Calculated properties

monoclinic ordered Ag₂CdSi₀.₅Ge₀.₅Se₂Te₂ in C2, No. 5 | HSE | calculated smallest direct gap: 1.243 eV | hole mass (harmonic mean over directions): 0.290 m_e
BrF5 in Cmc21 | HSE06+D3 | lattice constant c: 7.801 Å | density: 3.146 g/cm³ | mean distance to the nearest neighbour: 1.756 Å; vs observed: density = 3.09 g/cm³ (212 K)
delafossite CuScO₂ in R-3m, No. 166, under biaxial strain of +4.5% in the (11-20) plane | r²SCAN | calculated band gap: 2.22 eV; vs observed: unstrained CuScO2 (3-layer polytype, R-3m): optical gap = 3.88 eV (powder, UV-vis absorption spectra)
L12 TiCo3 in Pm-3m, +0.75% uniaxial strain along [111] | LDA | density of states within about 0.2 eV of the Fermi level: 1.468 states/eV per atom | mean Fermi velocity: 2.259 10⁵ m/s | largest spin moment on one atom: 0.000 μB